DFT results

amorphous Si3N4 with 4.3 NH2 and 4.3 NH per nm², reaction N-H* + Ge2H6 → N-GeH3* + GeH4, 1.16 nm² cell, gas at 10 Pa by transition-state theory on ωB97M-V//r2SCAN+rVV10 (remark: r2SCAN+rVV10 missed its lab check on sticking probabilities; its edge-sharing tetrahedra may be unusually reactive; one patch of a glass that a learned potential made; the slab has a lower form) → base-10 logarithm of the per-site net rate in s⁻¹ at 150 °C, assuming no competing reactions -12.3, base-10 logarithm of the per-site net rate in s⁻¹ at 250 °C, assuming no competing reactions -9.9, base-10 logarithm of the per-site net rate in s⁻¹ at 350 °C, assuming no competing reactions -8.2, base-10 logarithm of the per-site net rate in s⁻¹ at 450 °C, assuming no competing reactions -7.0
amorphous InGaZnO4 of low density (5.53 g/cm³), O atom (bonded to 3 In; 2.01 Å from the defect) at interstitial H (charge -1; as a hydroxyl; nearest metals Zn at 2.4 Å, Zn at 2.6 Å, In at 2.8 Å, Zn at 3.2 Å and In at 3.3 Å) by DFT (r2SCAN) (remark: such values missed their lab check; a learned potential made the glass; metals trap two of the electrons, and in HSE06 such forms are almost never as stable as charge +1) → C_Q (e²qQ/h) of ¹⁷O 4.55 MHz, quadrupolar asymmetry parameter η_Q 0.86
gas-phase dissociative ionization e⁻ + MoCpMe(CO) → MoMe(CO) + Cp⁺ + 2 e⁻ by PBE0-D3(BJ)//ωB97X-D3(BJ) (remark: not checked against measurements; a ground state's spin is unsure) → 0 K thermochemical threshold energy 12.07 eV
diamond cubic Si, N in an interstitial position paired with C in an interstitial position, charge 0, spin 1/2, about Cs symmetry, nucleus: Si with 1 C at 1.79 Å and 3 Si at 2.33 to 2.39 Å, 1.79 Å from the atom with the most spin by r2SCAN on HSE06 geometries (remark: the isotropic part lacks core polarization) → ²⁹Si Fermi contact term 28.3 MHz, anisotropic part b of the silicon-29 hyperfine interaction (where A∥ = a + 2b) 1.15 MHz
H adatom on CH₂CHCH₂-precovered, Si-terminated CoSi₂(111) (6.3 CH₂CHCH₂ per nm²), simulation cell of 1.12 nm² in the surface plane by rev-vdW-DF2 (remark: this method missed its lab check on clean surfaces; the surface itself rearranges; the search may have missed a lower arrangement of the layer) → ΔE_f (vs. H₂(g)) -0.19 eV, change in adsorption energy relative to the clean surface (positive = weaker binding) 0.16 eV
La₃Pd₄Zn₄ (space group Immm), c > b > a by DFT (r2SCAN) → cell length a 4.194 Å, unit-cell edge length b 7.440 Å, c-axis lattice parameter 14.440 Å; vs measured: a = 14.407, b = 7.436, c = 4.195 Å (single crystal, single-crystal X-ray diffraction, on the paper's own axes)
clean monoclinic HfO₂(001), ordered monolayer of the phosphonic acid C4H11O3P (R-PO(OH)2 → RPO3H* + H*, R = butyl, H* on a surface anion), coverage 3.79 molecules nm⁻², 1 per surface cell by rev-vdW-DF2 (remark: not checked against measurements; includes a rearrangement of the surface) → monolayer formation energy per molecule from the uncoated substrate and the vapor (negative values favorable) -3.64 eV, energy change per unit area on reaction of the gas with the uncoated surface (negative if energy is released) -13.8 eV/nm²
CHCHC(CC)CHCHCC on the (0001) surface of ruthenium by rev-vdW-DF2 → net atoms-in-molecules (AIM) charge of the adsorbate -1.87 e, adsorption-induced work function change at a coverage of one adsorbate per 1.02 nm² -0.68 eV, highest harmonic vibrational frequency of the adsorbate 3027 cm-1
an isolated pair of neutral Mn and In atoms, lowest electronic state found by scalar-relativistic r2SCAN → energy difference ΔE between the second-lowest and lowest electronic configurations found at a separation of 0.3 Å 0.46 eV, energy difference ΔE between the second-lowest and lowest electronic configurations found at a separation of 0.45 Å 0.67 eV, energy difference ΔE between the second-lowest and lowest electronic configurations found at a separation of 0.5 Å 0.41 eV, energy difference ΔE between the second-lowest and lowest electronic configurations found at a separation of 0.6 Å 0.28 eV, energy difference ΔE between the second-lowest and lowest electronic configurations found at a separation of 0.7 Å 0.60 eV, energy difference ΔE between the second-lowest and lowest electronic configurations found at a separation of 0.8 Å 0.72 eV
wurtzite GaN with Zn on 18.8% of the cation sites and compensating vacancies on 6.25% of the N sites, stress-free, one quasi-random Ga39Zn9N45 cell, uniform polarization reversal through the layered hexagonal structure by DFT (r2SCAN) (remark: the same calculation in r2SCAN+rVV10 missed its lab check; real films switch at far lower fields) → intrinsic coercive field from the maximum slope of the switching path, forward 40.8 MV/cm, intrinsic coercive field from the maximum slope of the switching path, backward 39.6 MV/cm
gas-phase dissociative electron attachment e⁻ + Ta(NtBu)(NH2)3 → Ta(NH2)3 + NtBu⁻ by ωB97M-V//ωB97X-D3(BJ) (remark: not checked against measurements) → 0 K thermochemical threshold energy 5.77 eV
single Cd atom on defective monolayer h-BN (free-standing, 4-atom vacancy: one N and its three first neighbours) by rev-vdW-DF2 on r2SCAN+rVV10 geometries (remark: the same calculation in r2SCAN+rVV10 missed its lab check) → adsorption energy at the most stable site, relative to the isolated atom (positive = bound) 2.65 eV, ΔE_min (ref. adatom on pristine sheet) -2.52 eV